Computed values

Formula	Symmetry	System	Theory	Remark	Result	expt.
Fe5NiAl6	Cmmm	-	PET-OMat-S (machine-learned potential)	-	lowest zone-centre optic mode frequency (negative when imaginary) 112.4 cm-1	-
MgVN2	R-3m	-	HISS	-	total magnetic moment per atom 0.25 μB/atom	-
ZrSe2	P6_3mc	sheet, 3-layer slab	HSE12	doubtful	E_vac − E_VBM 6.36 eV	ZrSe2 (P-3m1): ionisation energy = 6.12 eV (single crystal, (001) face, photoemission)
Sc2MnTiO6	R3	Cr_Mn defect, 1-in-4 replacement	HSE06	-	net spin magnetic moment per cell 19 μB; maximum spin magnetic moment on a single atom 4.286 μB	-